Computed values

Within LDA, V₂PBr [Amm2, No. 38] is found to have a density of states N(E) averaged over approximately E_F ± 0.4 eV of 0.911 states/eV per atom and a largest local magnetic moment (spin contribution) of 1.330 μ_B.
CoAl₄ [I4/m, No. 87] (+1.6% uniaxial strain along [001]) was studied in EAM (force field), where its strain-induced change in total energy equals 1.091 meV atom⁻¹ and its stress along the uniaxial loading direction (positive for tension) equals 1.413 GPa.
Ti₃Mo₂Cu₅ [P3m1, No. 156] (at 15 GPa) was studied in PBEsol, where its density of states N(E) averaged over approximately E_F ± 0.2 eV equals 0.862 states/eV per atom.
Measurements on CaS (Fm-3m) find a volume of 23.03 Å³/atom (diffraction). Within PBE, CaS [F-43m] is found to have an atomic volume of 31.2 Å³ per atom.
A nanosheet of Pd₂TeSeS₂ was studied in PBE0@PBE, where its calculated VBM–CBM gap equals 2.61 eV.
Experiment gives PbTe (Fm-3m) a volume of 33.90 Å³/atom (diffraction). B1 PbTe was studied in PBEsol, where its atomic volume equals 33.4 Å³ per atom.
Within PBEsol, WMoO6 [P21] is found to have an atomic volume of 13.8 Å³ per atom.
Within PBE, Cs₂NaAlCl₆ [Fm-3m, No. 225] (-3% biaxial strain in the (001) plane) is found to have a calculated VBM–CBM gap of 4.23 eV.
Within r²SCAN+D3(BJ), RuO₄ [C2/c, No. 15] (at 8 GPa) is found to have a hole eff. mass (directional harmonic avg.) of 1.431 mₑ.
Within PET-OMat-S (machine-learned potential), HfCoSi4 [Amm2] (at 4 GPa) is found to have an atomic volume of 13.8 Å³ per atom.
Within PBE, Ti₂Co₃Al₃ [P-4m2, No. 115] is found to have a unit cell dimension a of 3.694 Å, a unit-cell edge length c of 7.815 Å, a density of 5.505 g/cm³, a mean nearest-neighbor separation of 2.614 Å, a shortest Ti–X distance (X in the first shell) of 2.612 Å and a longest center-to-vertex distance in the Ti coordination polyhedron of 2.747 Å.
Within PBE, Mg₂Zn₄S₅Se [P3m1, No. 156] is found to have an enthalpy of formation of -0.96 eV atom⁻¹.
Within vdW-DF, VCrSi₂ [P2₁, No. 4] is found to have a density of states N(E) averaged over approximately E_F ± 0.2 eV of 0.798 states/eV per atom, a Voigt–Reuss–Hill shear modulus of 89.69 GPa and a Hill-averaged Young's modulus of 228.0 GPa.
C15b HfNi₅ (+1.5% shear strain between [110] and [001]) was studied in SevenNet-0 (machine-learned potential), where its strain-induced change in total energy equals 0.676 meV atom⁻¹ and its shear stress equals 1.171 GPa.
When unstrained SnO2 (P42/mnm) is measured, the volume is 11.91 Å³/atom (diffraction). Within rigid-ion Morse (force field), rutile SnO₂ (-2% uniaxial strain along [001]) is found to have an atomic volume of 11.9 Å³ per atom.
CaY₂CrO₆ [R-3, No. 148] (at 8 GPa) was studied in LAK, where its calculated VBM–CBM gap equals 0.00 eV.
ordered GeS₀.₄Se₀.₆ [Immm, No. 71] was studied in MACE-MPA-0 (machine-learned potential) (remark: without LO-TO splitting), where its highest-frequency Γ mode without LO–TO splitting equals 221 1/cm.
Within MACE-MPA-0+D3(BJ) (machine-learned potential), Ga₄Te₂SeS [Pm, No. 6] is found to have a lowest zone-centre optic mode frequency (negative when imaginary) of 53.10 1/cm.
TiP [Fm-3m, No. 225] was studied in PET-OMAD-S (machine-learned potential), where its Voigt–Reuss–Hill shear modulus equals 75.39 GPa, its Hill-averaged Young's modulus equals 192.8 GPa, its C11 equals 328.5 GPa, its C12 equals 53.49 GPa, its C44 equals 49.23 GPa and its ν_VRH equals 0.279.
ZrN [P-6m2, No. 187] (on the lattice of NbN) was studied in PBE, where its DOS at the Fermi level equals 0.735 states/eV per atom and its average band velocity magnitude at E_F equals 3.376 10⁵ m/s.
Within PBEsol, a nanosheet of SnSSe (+1% biaxial strain in its plane) is found to have an ionization potential of 6.23 eV.
Within r2SCAN, Mg3ZnSe4 [P3m1] is found to have a hole eff. mass (directional harmonic avg.) of 0.502 mₑ.
Cd₂ZnCl₆ [P-3m1, No. 164] was studied in GLLB-SC, where its m_e* equals 0.43 mₑ.
Co₂Ag₂AlP [P3m1, No. 156] was studied in LDA (remark: doubtful: it includes the strain energy of another functional's geometry), where its enthalpy of formation equals -0.03 eV atom⁻¹.
Cs4MnNi3F12 [R-3m] was studied in r2SCAN, where its largest local magnetic moment (spin contribution) equals 4.590 μ_B.
Within PBEsol, a sheet of As4Se4BrClI2 (+1.5% uniaxial strain along a shortest lattice vector) is found to have an in-plane transverse strain of -0.863 %.
Within SCAN, Ti2Nb2VN5 [I4mm] (+2% biaxial strain in the (100) plane) is found to have a calculated VBM–CBM gap of 0.00 eV.
Within r²SCAN+rVV10, Si2C3 [R3m] is found to have an atomic volume of 9.9 Å³ per atom.
Within PBE, ordered Cs₀.₅K₀.₅F [P4/mmm, No. 123] is found to have a calculated minimum vertical band gap of 5.067 eV.
In experiments on unstrained Ba2SnO4 (I4/mmm), the volume is 16.17 Å³/atom (diffraction). Ruddlesden-Popper Ba₂SnO₄ [I4/mmm, No. 139] (+3% biaxial strain in the (110) plane) was studied in BLYP, where its atomic volume equals 18.6 Å³ per atom.
Within LDA, MnP-type PtGe [Pnma] is found to have a density of states N(E) averaged over approximately E_F ± 0.2 eV of 0.243 states/eV per atom.
WSb₂ [C2/m, No. 12] was studied in r2SCAN, where its atomic volume equals 21.5 Å³ per atom.